First-principles data

crystal	symmetry	theory	average volume per atom [Å^3/atom]	measured
SrZrO3	Imma, No. 74	DFT-PBE	14	SrZrO3 (Pnma): volume = 13.79 Å³/atom (diffraction)